First-principles data

formula  space group  case  functional  remark  result  experiment
cadmium tin nitride (CdSnN<sub>2</sub>)  P-4m2  -  PET-OMat-S (machine-learned potential)  -  compression modulus 117 GPa  -
zinc-blende gallium arsenide  F-43m  -  RPBE+D3  -  Voigt–Reuss–Hill shear modulus 40.55 GPa; VRH Young's modulus 101.0 GPa; elastic stiffness constant C<sub>11</sub> 102.7 GPa; elastic stiffness constant C<sub>12</sub> 47.80 GPa; elastic stiffness constant C<sub>44</sub> 52.66 GPa  shear modulus 46.6 GPa, Young's modulus 119 GPa (single crystal), C11 118.8 GPa (single crystal, 293 K, ultrasonic), C12 53.8 GPa (zincblende, 300 K, recommended value), C44 59.5 GPa (cubic)
cubic CsO<sub>4</sub>Cl  -  uniaxial [110] strain of -0.5%  PBE+D3(BJ)  doubtful  directional harmonic mean hole mass ⟨1/m<sub>h</sub>*⟩⁻¹ 4.195 m0  -
PbCdLi<sub>2</sub>  Fm-3m  -  DFT (LDA)  doubtful  Fermi-surface average of v<sub>F</sub> 10.61 10⁵ m/s  -
ThCr2Si2-type Ru<sub>2</sub>BaAs<sub>2</sub>  I4/mmm  -  DFT (LDA)  -  N(E) within ~0.2 eV of E<sub>F</sub> 0.369 states/eV per atom  -
NiPtGe<sub>2</sub>  P2<sub>1</sub>/c  uniaxial [001] strain of -3.6%  DFT-PBEsol  -  d<sub>max</sub> from Ni to its first coordination shell 2.925 Å; average strain perpendicular to the loading direction 1.503 %  -
Zn<sub>4</sub>Mn<sub>3</sub>Ta  Cmmm  -  AM05  -  N(E) within ~0.2 eV of E<sub>F</sub> 0.666 states/eV per atom; spin polarisation in the vicinity of the Fermi level -17.85 %; largest on-site spin moment 2.963 Bohr magnetons  -
Ge<sub>5</sub>C<sub>7</sub>  P3m1  -  GFN1-xTB (tight binding)  -  N(E) within ~0.4 eV of E<sub>F</sub> 0.181 states/eV per atom  -
Ni<sub>2</sub>Pr<sub>3</sub>BaO<sub>8</sub>  Amm2  -  DFT-r2SCAN  4f levels left out  theoretical band gap on the k-point mesh, which may exceed the true gap (0 if below 0.1 eV) 0.68 eV  -
TiZrCa<sub>2</sub>O<sub>6</sub>  I4/m  -  rigid-ion Morse (force field)  -  volume 12.3 Å³/atom  -
cinnabar mercury telluride  P3<sub>1</sub>21  4 GPa  DFT-r2SCAN  -  volume 28.7 Å³/atom  HgTe (F-43m) at ambient pressure: volume 33.85 Å³/atom (diffraction)
TiWC  R3m  -  PET-MAD-S 1.6 (machine-learned potential)  -  frequency of the lowest Γ-point optical mode (negative values denote imaginary frequencies) 194.6 1/cm  -
ordered Ga<sub>0.75</sub>In<sub>0.25</sub>N  Cm  -  DFT-r2SCAN  -  mean bond length between the In site and its 4 nearest neighbours 2.108 Å  -
RuTaCN  P4/mmm  -  DFT-r2SCAN  -  N(E) within ~0.2 eV of E<sub>F</sub> 0.654 states/eV per atom; Fermi-surface average of v<sub>F</sub> 3.896 10⁵ m/s  -
Mn2FePtNi12  Pmmm  -  DFT-PBEsol  -  lattice parameter a 3.516 Å; b 7.068 Å; cell length c 7.082 Å; crystallographic density D<sub>x</sub> 10.05 g/cc; mean NN distance 2.468 Å; distance from iron to the closest atom in its first coordination shell 2.449 Å  -
Zn<sub>2</sub>Be<sub>3</sub>Mg<sub>3</sub>S<sub>8</sub>  C2/m  4 GPa  DFT-PBE  -  directional harmonic mean hole mass ⟨1/m<sub>h</sub>*⟩⁻¹ 0.585 m0  -